DFT results

* Fe2 Ga1 V1 [No. 225]: PET-OMAD-S (machine-learned potential) cell volume per atom 11.2 Å³/atom
* magnesium iodide (MgI₂) [No. 166]: PBEsol+D3(BJ) cell volume per atom 31.4 Å³/atom [measured: MgI2 (P-3m1): volume = 34.18 Å³/atom (150 K, diffraction)]